[DFT-PBEsol] Mg2 O3 Zn1 (P-3m1): lattice constant a = 2.999 angstrom, lattice constant c = 7.311 angstrom, calculated density = 4.725 g cm⁻³, mean nearest-neighbor separation = 2.109 angstrom, smallest interatomic separation = 2.100 angstrom
[PBE+D3(BJ)] Nb1 S2 Te2 W1 (P3m1), Bi_Te center (next to 3 Nb), 25% Bi: lattice constant a = 3.340 angstrom, lattice constant c = 13.09 angstrom, average distance from the dopant site to its 3 nearest neighbors = 3.099 angstrom, atomic volume change ΔΩ/Ω0 = -0.438 %
[PET-OMAD-S (machine-learned potential)] Ni1 Se1 Te1 (P3m1), S_Te center, 1 in 9: substitution energy = -0.16 eV
[DFT-HSE06] Al1 As3 Ga1 In1 (P3m1), Ga_Al (q = 0) center, 24-atom cell: calculated maximum bandgap in the neighbourhood of the Fermi energy = 0.978 eV, calculated ε(lowest unoccupied) − ε(highest occupied) = 0.978 eV
[DFT (LDA)] Co1 Cu4 Ir1 Mo1 W1 (Amm2) (remark: doubtful: it includes the strain energy of another functional's geometry): E_mix (ref. WMoIrCo5 and WMoIrCu5, both Amm2) = 37.33 meV per atom
[DFT (LDA)] In3GaTe4 (Pm), sheet, 3 layers (remark: doubtful): ionization potential = 5.04 eV
[DFT-PBEsol] Al1 Ga1 N2 (Pmc21), (010) face, 5.5 Å film: ionization potential = 5.78 eV
[DFT-PBEsol] Mo3 N4 W1 (P-6m2), (11-20) face, 5.7 Å film: work function φ = 4.35 eV
[DFT-PBEsol] N1 Zr2 (P42/mnm), (001) face, 4.9 Å film: mean nearest-neighbor separation = 2.120 angstrom, distance between the top and bottom atomic planes of the slab = 3.140 angstrom, smallest interatomic separation = 2.068 angstrom
[HSEsol] zinc-blende InAs (F-43m) (remark: doubtful: the run may have ended in a false, metastable or unconverged electronic or spin state): calculated maximum bandgap in the neighbourhood of the Fermi energy = 0.242 eV, calculated ε(lowest unoccupied) − ε(highest occupied) = 0.242 eV [lab value: band gap 0.36 eV (cubic, 300 K)]
[PET-MAD-S 1.6 (machine-learned potential)] Al2 Cu1 N4 Si1 (P-6m2), (11-20) face, 6.3 Å film: surface energy γ = 1.82 J/m^2
[DFT-PBE] Ge1 Ni2 Si1 (P21): mean atomic volume = 12.4 Å³ per atom
[DFT-PBEsol] Rh2 Sn1 V1 (I4/mmm), (100) face, 6.0 Å film: work function φ = 4.46 eV
[DFT (LDA)] S1 Se1 Zr1 (R3m): average band velocity magnitude at EF = 1.917 10⁵ m/s
[DFT-PBEsol] B2 Os2 Th1 (Fddd), La_Th center, 1 in 6: substitution energy = 0.26 eV
[rev-vdW-DF2] alpha-tin(II) oxide (P4/nmm), two-dimensional crystal, 2 layers: ionization potential = 4.77 eV [lab value: SnO (P4/nmm): ionisation energy 4.65 eV (film, p-type, measured in air, photoelectron spectroscopy in air)]
[RPBE] B1 Ge1 Li1 O4 (I-4), (100) face, 11.4 Å film: EA = 3.51 eV
[DFT-PBE] Nb1 W1 (Cmme), (010) face, 4.6 Å film: surface energy γ = 2.67 J/m^2
[DFT (LDA)] As1 Bi1 O8 P1 Sb1 (Pm): mean atomic volume = 13.6 Å³ per atom
[RPBE] Ga1 In1 N2 (Pmn21), (100) face, 10.0 Å film: EA = 4.15 eV
[MACE-MPA-0 (machine-learned potential)] PtGa (P213): mean atomic volume = 15.2 Å³ per atom
[PET-MAD-S 1.6 (machine-learned potential)] C4 Si3 Sn1 (Cm): incompressibility = 159 GPa
[DFT (LDA)] Ga2 Y1 (P6/mmm), Ga_i (q = 0) center, 24-atom cell: average DOS within approximately ±0.4 eV of the Fermi level = 0.344 states/eV per atom
[DFT-PBEsol] Li1 Nb1 S3 (R-3): lattice constant a = 6.146 angstrom, lattice constant c = 17.32 angstrom
[DFT-PBE] α-cristobalite silicon(IV) oxide: mean atomic volume = 15.4 Å³ per atom [lab value: volume 14.11 Å³/atom (10 K, diffraction)]
[r²SCAN+SOC] ZrWC2 (P-6m2), (11-20) surface, 7.7 Å film: work function φ = 3.89 eV
[DFT-PBE] Mg1 Nb2 O5 (Cmcm), (001) face, 4.9 Å film: calculated band gap = 1.19 eV
[RPBE] Ag1 Co1 (P-6m2), (11-20) face, 6.8 Å film (remark: doubtful: it includes the strain energy of another functional's geometry): surface energy γ = 0.96 J/m^2
[DFT (LDA)] As1 In4 P1 Sb2 (Pmm2): calculated ε(lowest unoccupied) − ε(highest occupied) = 0.000 eV
[PBE+D3(BJ)] S1 Se1 Ta1 (P21/m), two-dimensional crystal, 3 layers: mean nearest-neighbor separation = 2.503 angstrom, thickness t measured between outermost atomic centres = 15.76 angstrom, average interlayer distance d = 6.191 angstrom
[DFT-PBEsol] Ba1 Pt1 Si1, (001)-cut slab, about 10 Å thick (on the ordered crystal's own axes), with Ge for the outermost Pt: average DOS within approximately ±0.2 eV of the Fermi level = 0.502 states/eV per atom
[SevenNet-0 (machine-learned potential)] 3R-LaCuO2: ΔHf = -2.37 eV per atom